Gd3(BO3)S3 (P-1): calculated and measured properties

### Volume
| source | value | notes |
|---|---|---|
| measured | 16.86 Å³/atom | 293 K, diffraction |
| DFT-PBE | 17.16 Å³/atom | calculated |
| DFT-r2SCAN | 16.94 Å³/atom | calculated |